DFT results

crystal; space group; functional; result; experiment
PbZn2O3; Immm; r2SCAN meta-GGA; ΔEf -1.38 eV atom⁻¹; -
CrNaS₂; P-3m1; GGA-PBEsol; atomic volume 17.5 Å^3/atom; CrNaS2 (R-3m): volume = 17.67 Å³/atom (4 K, diffraction)